DFT results

Q: What does PBE0 give for delta-CsPbI$_3$ in Pnma?
A: The ΔE$_f$ is -1.17 eV/atom.
As measured, it has a formation enthalpy of -538.9 kJ/mol, or -1.117 eV/atom (solution calorimetry in DMSO).

Task: estimate the r²SCAN+rVV10, corrected for spin-orbit coupling result for 1T-TiTe$_2$ in P-3m1.
Answer: ΔE$_f$ -0.83 eV/atom
When it is measured, the formation enthalpy is -50.9 kcal/mol.

Task: estimate the AM05 result for L12 Mn3Ir in Pm-3m.
Answer: ΔE$_f$ -0.17 eV/atom

Task: estimate the HSE06 hybrid DFT result for CsCl-type LuPd in Pm-3m.
Answer: ΔE$_f$ -1.00 eV/atom

Q: What does RPA give for L21 Ru$_2$VGe (geometry optimized with r2SCAN)?
A: The ΔE$_f$ is -0.42 eV/atom.

Q: What does HSE06 hybrid DFT give for orthorhombic CsErZnSe$_3$ in Cmcm?
A: The ΔE$_f$ is -1.61 eV/atom.

Task: estimate the DFT (PBE) result for rocksalt MgS in Fm-3m.
Answer: ΔE$_f$ -1.44 eV/atom
Experimentally, it has a formation enthalpy of -347 kJ/mol (298 K).

Q: What does PET-MAD (a learned potential that was trained on r²SCAN), at its own relaxed structure and not DFT's give for α-Na$_2$MoO$_4$?
A: The ΔE$_f$ is -2.23 eV/atom.
As measured, it has a formation enthalpy of -1468.1 kJ/mol (298 K).

Q: What does optB86b-vdW give for alpha-Na$_2$B$_4$O$_7$?
A: The ΔE$_f$ is -2.46 eV/atom.
In experiments on Na2B4O7 (P-1), the formation enthalpy is -786.4 kcal/mol (β, triclinic).

Q: What does optB88-vdW give for siderite (FeCO$_3$)?
A: The ΔE$_f$ is -1.34 eV/atom.
In experiments on it, the formation enthalpy is -747.68 kJ/mol, or -1.5498 eV/atom (siderite, 298 K).

Q: What does r2SCAN meta-GGA give for Ru3Sn7 in Im-3m?
A: The ΔE$_f$ is -0.17 eV/atom.

Task: estimate the rVV10 result for monoclinic Mg$_7$Si$_4$O$_{14}$(OH)$_2$ in C2.
Answer: ΔE$_f$ -2.76 eV/atom

Q: What does B3LYP give for EuF3 in Pnma?
A: The ΔE$_f$ is -4.00 eV/atom.
When it is measured, the formation enthalpy is -1584.1 kJ/mol (orthorhombic, 298.15 K).

Task: estimate the rev-vdW-DF2 result for rock-salt SrS in Fm-3m.
Answer: ΔE$_f$ -2.29 eV/atom
When it is measured, the formation enthalpy is -473 kJ/mol, or -2.45 eV/atom (298 K, thermochemical tables).

Task: estimate the BEEF-vdW result for ulexite (NaCaB$_5$O$_6$(OH)$_6$·5H$_2$O).
Answer: ΔE$_f$ -1.59 eV/atom

Q: What does LAK give for hexagonal EuIn$_2$As$_2$ in P6$_3$/mmc?
A: The ΔE$_f$ is -0.76 eV/atom.

Task: estimate the rVV10 result for trigonal BaCu$_2$GeS$_4$ in P3$_1$21.
Answer: ΔE$_f$ -0.87 eV/atom

Q: What does r²SCAN+rVV10 give for PbCl2-type ThS$_2$?
A: The ΔE$_f$ is -2.33 eV/atom.
In experiments on ThS2 (Pnma), the formation enthalpy is -626.3 kJ/mol (298 K).

Task: estimate the optB86b-vdW result for tetragonal LuAu$_2$ in I4/mmm.
Answer: ΔE$_f$ -0.89 eV/atom

Q: What does DFT (PBE) give for tarapacaite (K$_2$CrO$_4$)?
A: The ΔE$_f$ is -2.04 eV/atom.
As measured, it has a formation enthalpy of -1404 kJ/mol, or -2.079 eV/atom (orthorhombic, 298.15 K).

Q: What does BLYP give for orthorhombic Mo$_2$C in Pbcn?
A: The ΔE$_f$ is -0.07 eV/atom.
Experiment gives it a formation enthalpy of -52.3 kJ/mol (orthorhombic, 298 K).

Task: estimate the r²SCAN+U result for rock-salt MnO in Fm-3m.
Answer: ΔE$_f$ -1.97 eV/atom
As measured, it has a formation enthalpy of -92 kcal/mol, or -1.99 eV/atom (manganosite, 298 K).

Q: What does HSE06+D3 give for orthorhombic VIr?
A: The ΔE$_f$ is -0.72 eV/atom.

Task: estimate the vdW-DF-cx result for orthorhombic HgCdSBr in Cmmm.
Answer: ΔE$_f$ -0.26 eV/atom

Q: What does RPA give for alpha-quartz GeO$_2$ in P3$_1$21 (geometry optimized with r2SCAN)?
A: The ΔE$_f$ is -1.83 eV/atom.
In the lab, GeO2 (P3121) shows a formation enthalpy of -132.58 kcal/mol (hexagonal, 298 K, fluorine bomb calorimetry).

Q: What does vdW-DF-cx give for A15 Ti$_3$Ir?
A: The ΔE$_f$ is -0.58 eV/atom.

Task: estimate the optB86b-vdW result for La10OSe14 in I41/acd.
Answer: ΔE$_f$ -2.21 eV/atom

Task: estimate the r²SCAN, corrected for spin-orbit coupling result for L10 FePt in P4/mmm.
Answer: ΔE$_f$ -0.33 eV/atom
When it is measured, the formation enthalpy is -0.238 eV per atom (give or take 0.02).

Q: What does DFT-LDA give for ZnSO4·7H2O in P212121?
A: The ΔE$_f$ is -1.40 eV/atom.
When it is measured, the formation enthalpy is -735.6 kcal/mol for ZnSO4(H2O)7 (goslarite, 298 K).

Q: What does PBE0 give for cubic spinel CdCr$_2$O$_4$?
A: The ΔE$_f$ is -2.05 eV/atom.

Task: estimate the r²SCAN+rVV10, corrected for spin-orbit coupling result for orthorhombic CsPbI$_2$Br in Pnma.
Answer: ΔE$_f$ -1.22 eV/atom

Q: What does revTPSS give for monoclinic CuO?
A: The ΔE$_f$ is -0.50 eV/atom.
Experimentally, CuO (C2/c) has a formation enthalpy of -155 kJ/mol (298 K, rounded value given as exercise data).